Simulation summary

In the lab, unstrained In2S3 (beta, I41/amd) shows a highest zone-centre phonon of 368 cm⁻¹ (300 K, Raman). When In2S3 (space group R-3m) (+1.5% biaxial strain in the (0001) plane) is calculated with r2SCAN+rVV10 (remark: without LO-TO splitting), the highest Γ-point phonon frequency is 287 1/cm.
When bismuth oxyselenide (space group I4/mmm) (under biaxial strain of -0.8% in the (001) plane) is calculated with PBEsol (remark: without LO-TO splitting), the highest Γ-point phonon frequency is 444 1/cm.
We ran r²SCAN on an ultrathin sheet of MoSSe (both in-plane lattice constants changed by +1%) (remark: without LO-TO splitting) and found that its highest Γ-point phonon frequency is 423 1/cm.
We ran SevenNet-0 (machine-learned potential) on AgAu₂Sn₃ (space group R-3c) (remark: without LO-TO splitting) and found that its highest Γ-point phonon frequency is 129 1/cm.
We ran SevenNet-0 (machine-learned potential) on MnAuCoNi5 (space group Pmmm) (remark: without LO-TO splitting) and found that its highest Γ-point phonon frequency is 247 1/cm.
We ran SevenNet-0+D3(BJ) (machine-learned potential) on Al₂LaO₆Sc (space group R32) (remark: without LO-TO splitting) and found that its highest Γ-point phonon frequency is 771 1/cm.
When Au₂BiSn (space group P-6m2) is calculated with PBEsol (remark: without LO-TO splitting), the highest Γ-point phonon frequency is 155 1/cm.
We ran PBE on FeMn3 (space group Pm-3m) (remark: doubtful; without LO-TO splitting) and found that its highest Γ-point phonon frequency is 207 1/cm.
When ordered Zr₀.₇₅Ti₀.₂₅N (space group P4/mmm) (under biaxial strain of -0.75% in the (001) plane) is calculated with PET-MAD-S 1.6 (machine-learned potential) (remark: without LO-TO splitting), the highest Γ-point phonon frequency is 581 1/cm.
When GaIn₃Se₃Te (space group P3m1) is calculated with PET-MAD-S 1.6+D3(BJ) (machine-learned potential) (remark: without LO-TO splitting), the highest Γ-point phonon frequency is 258 1/cm.
Experiment gives Sb2SeTe2 (R-3m) a highest zone-centre phonon of 168 cm⁻¹ (rhombohedral tetradymite-type, 300 K, polarised micro-Raman). We ran SevenNet-0+D3(BJ) (machine-learned potential) on tetradymite-type Sb₂SeTe₂ (remark: without LO-TO splitting) and found that its highest Γ-point phonon frequency is 176 1/cm.
We ran PBEsol on yttrium orthoaluminate (space group R32) (at 6 gigapascals) (remark: without LO-TO splitting) and found that its highest Γ-point phonon frequency is 723 1/cm.